Task: estimate the PET-OMat-S (machine-learned potential) result for alpha-NiS (P6_3/mmc, hexagonal).
Answer: cell volume per atom 13.3 Å³/atom
Experimentally, it has a volume of 13.60 Å³/atom (diffraction).